Simulation summary

compound; space group; functional; remark; result; experimental value
tetragonal Mg₆CdZnO₈; P4/mmm; MACE-MPA-0 (machine-learned potential); -; atomic volume 10.4 Å^3/atom; -
tetragonal Y₂Ta₂GeSi; P4mm; PET-OMat-S (machine-learned potential); -; atomic volume 21.0 Å^3/atom; -
alpha-PbO2-type GeO₂; Pbcn; rigid-ion Morse (force field); -; atomic volume 9.3 Å^3/atom; GeO2 (P42/mnm): volume = 9.20 Å³/atom (diffraction)
orthorhombic Zr₂WSi₆; C222; r2SCAN+rVV10; doubtful: it includes the strain energy of another functional's geometry; E_form -0.44 eV/atom; -
Sr2SbCl; R-3m; AM05; -; E_form -1.68 eV/atom; -
rhombohedral Au; R3̄m; WC; doubtful; Fermi-surface average of vF 12.45 10⁵ m/s; -
trigonal MgCdZn₄Te₆; P3m1; GGA-PBEsol; -; atomic volume 29.8 Å^3/atom; -
hexagonal LiGeN; P6₃mc; HSE06; -; calculated direct gap Eg,dir 3.219 eV; -